| Compound | Space group | Theory | Remark | Volume [Å³ per atom] | experiment |
|---|---|---|---|---|---|
| scandium tantalate | Pnc2 | MACE-MPA-0 (machine-learned potential) | - | 12 | - |
| GeC2N4 | Pn-3m | r2SCAN | - | 23 | - |
| Al5V4 | I4/mmm | HSE06 | - | 14 | - |
| Cd3Au7 | C2/m | r2SCAN | - | 18 | - |
| Ni2PdFeMn2 | P4mm | SevenNet-0 (machine-learned potential) | doubtful: it relaxed to a cell whose proportions differ from the given one's by over 8% | 13 | - |
| ordered TiAgCuAl0.25Ga0.75 | P-43m | PET-OMAD-S (machine-learned potential) | - | 15 | - |
| In2NbHf5 | I4/mmm | PET-OMAD-S (machine-learned potential) | - | 21 | - |
| Sn4Hg2S3Te3 | Pm | PBEsol | - | 29 | - |
| barium disilicide | C2/m | PET-MAD-S 1.6 (machine-learned potential) | - | 26 | BaSi2 (P-3m1): volume 25.20 Å³/atom (diffraction) |
| HfZrVN3 | Imm2 | PBEsol | - | 11 | - |
| Rh3Ir2 | P21/m | PBEsol | - | 14 | - |
| Pd3Sr2 | Cmce | PBEsol | - | 23 | - |
| ordered Mo0.75W0.25Pt | Fmm2 | EAM (force field) | - | 16 | - |
| CaMnRhP2 | I-4m2 | PET-OMat-S (machine-learned potential) | - | 16 | - |
| ordered MgHf1.5Zr0.5In | Fmmm | PBEsol | - | 21 | - |
| K2TlFeO4 | I-4 | r2SCAN | not the ground state | 17 | - |